- MoWS4 in P-6m2: PBE0 theoretical smallest direct gap 2.800 eV; vs experimental value: Mo0.5W0.5S2 (alloy, 2H, P63/mmc): smallest direct gap = 1.94 eV (80 K, reflectance spectroscopy)
- Ti6CN5 in P-3m1: PET-MAD-S 1.6 (machine-learned potential) lowest optical phonon at the zone centre (negative if imaginary) 121.2 cm⁻¹
- PbSrZr2O6 in P4/mmm, at 3 GPa: GGA-PBE change in volume -1.852 %
- WSnSeTe3 in P3m1: LDA volume 26.1 Å³ per atom